When face-centered cubic Pb is calculated with PBEsol, the density of electronic states g(E) within roughly 0.2 eV on either side of the Fermi level is 0.490 states/eV per atom, the mean Fermi velocity ⟨vF⟩ is 14.37 10⁵ m/s, the polarization-averaged intraband plasma energy is 9.552 eV and the mean ρ0 × λ over crystal directions is 7.917 10⁻¹⁶ Ω m². When Pb (Fm-3m) is measured, the plasma energy is 7.36 eV (Drude fit by eye to infrared optical constants).
When alpha-MnTe [P6₃/mmc] (+1% uniaxial deformation along [1-100]) is calculated with PBEsol, the total magnetic moment per atom is 0.00 μ_B/atom.
When ordered Sn₀.₅Ge₀.₅ [Cm] ((001) biaxial strain, ε = +0.5%) is calculated with PBE, the maximum distance from Ge to its first-shell neighbors is 3.324 Å and the relative change in the (001) interplanar spacing is -0.447 %.
When ordered Cd₀.₇₅Hg₀.₂₅S₀.₂₅Te₀.₇₅ [Imm2] is calculated with MACE-MPA-0 (machine-learned potential), the E_form is -0.42 eV per atom.
We ran GW (G0W0@PBE) on GeSiN₂O [P2₁] (+2.25% equibiaxial strain in (100), other strain components zero) and found that its calculated smallest direct gap is 5.232 eV.
When TlSbTi₂O₆ [Amm2] is calculated with PBEsol, the calculated electronic band gap is 1.70 eV.
When Ti₃Zn [Pm-3m] is calculated with r2SCAN, the DOS at EF is 1.069 states/eV per atom, the mean Fermi velocity ⟨vF⟩ is 1.956 10⁵ m/s, the arithmetic mean of the Voigt and Reuss shear moduli is 56.09 GPa, the Young's modulus (Voigt–Reuss–Hill average) is 144.9 GPa, the elastic tensor component C11 is 179.8 GPa and the elastic tensor component C12 is 84.04 GPa.
When β-TaNO [P2₁/c] ((010) biaxial strain, ε = -0.8%) is calculated with LDA, the calculated electronic band gap is 1.71 eV. In experiments on unstrained TaNO (P21/c), the band gap is 2.5 eV (approximate value).
When Ga₂AlP₃ [P3m1] is calculated with PBEsol, the theoretical density is 3.550 g/cc, the avg. NN distance rNN is 2.357 Å, the lattice parameter a is 3.853 Å, the lattice parameter c is 9.436 Å and the mean bond length between the Ga site and its 4 nearest neighbours is 2.358 Å.
When PbSrZrSnO₆ [F-43m] is calculated with r2SCAN, the theoretical density is 7.190 g/cc, the avg. NN distance rNN is 2.215 Å, the lattice parameter a is 8.218 Å and the mean bond length between the Pb site and its 12 nearest neighbours is 2.905 Å.
We ran MACE-MPA-0 (machine-learned potential) on ordered La₄N₂S₁.₅Se₁.₅ [Pm] and found that its E_form is -1.93 eV per atom.
When ordered In₀.₇₅Ga₀.₂₅Te₀.₈₇₅S₀.₁₂₅ [Amm2] is calculated with r2SCAN, the lattice parameter a is 6.921 Å, the lattice parameter b is 12.02 Å, the lattice parameter c is 12.04 Å, the theoretical density is 5.814 g/cc, the avg. NN distance rNN is 2.836 Å and the shortest In nearest-neighbour distance is 2.497 Å.
When ordered In₀.₂₅Ga₀.₂₅Al₀.₅N [Pm] (+1.5% uniaxial deformation along [100]) is calculated with HSE06@PBE, the calculated electronic band gap is 2.74 eV.
When Ca₄PSbO [I4mm] ((001) biaxial strain, ε = +1.6%) is calculated with PBEsol, the lattice parameter a is 4.599 Å, the lattice parameter c is 15.72 Å, the theoretical density is 3.287 g/cc, the avg. NN distance rNN is 2.576 Å, the shortest P nearest-neighbour distance is 2.867 Å and the maximum distance from P to its first-shell neighbors is 3.289 Å.
When Cs₄TiSnI₁₂ [R-3m] is calculated with MACE-MPA-0 (machine-learned potential), the bulk modulus K is 7 GPa.
We ran PBE on Bi2O2Se [I4/mmm] and found that its V/N is 19.1 A^3/atom. In the lab, it shows a volume of 18.49 Å³/atom (diffraction).
We ran PET-OMat-S (machine-learned potential) on TlAg₂PS₄ [I-42m] and found that its arithmetic mean of the Voigt and Reuss shear moduli is 9.06 GPa, its Young's modulus (Voigt–Reuss–Hill average) is 25.12 GPa, its elastic tensor component C11 is 63.06 GPa, its elastic tensor component C12 is 45.38 GPa, its elastic tensor component C13 is 32.13 GPa and its elastic tensor component C33 is 31.85 GPa.
We ran r2SCAN on TaV₄WC₆ [P-6] ((0001) biaxial strain, ε = +1.6%) and found that its relative change in the (0001) interplanar spacing is -0.669 %.
We ran PET-MAD-S 1.6 (machine-learned potential) on WTiO₄ [Cmmm] (remark: without LO-TO splitting) and found that its highest optical phonon frequency at Γ is 695 cm-1.
When AlNbO₄ [P-4m2] is calculated with MS2 (remark: doubtful), the hole effective mass mh* harmonically averaged over directions is 1.050 m_e.
When face-centered cubic Ni is calculated with PBEsol, the bulk modulus K is 228 GPa. As measured, it has a bulk modulus of 187.6 GPa (0 K).
When YSc₂Al₂N₅ [R3m] (at a pressure of 1.5 GPa) is calculated with PBE, the effective mass of electrons is 0.32 m_e.
We ran PET-MAD-S 1.6 (machine-learned potential) on MoRh₉ [P-6m2] and found that its arithmetic mean of the Voigt and Reuss shear moduli is 106.8 GPa, its Young's modulus (Voigt–Reuss–Hill average) is 279.9 GPa, its elastic tensor component C11 is 400.7 GPa, its elastic tensor component C12 is 159.1 GPa, its elastic tensor component C13 is 161.6 GPa and its elastic tensor component C33 is 448.6 GPa.
When pyrochlore La2Ti2O7 [Fd-3m] (+0.5% uniaxial strain along [110]) is calculated with LDA, the V/N is 12.5 A^3/atom. When unstrained La2Ti2O7 (P21) is measured, the volume is 12.65 Å³/atom (diffraction).